Ni3Cu3Sn2 in R3m was studied in PW91 (remark: doubtful: it includes the strain energy of another functional's geometry), where its formation energy equals -0.03 eV/atom.

Within LAK, cubic barium zirconate in Pm-3m, no. 221 is found to have a formation energy of -3.67 eV/atom. As measured, it has a formation enthalpy of -1780 kJ/mol (298 K, Barin's thermochemical tables).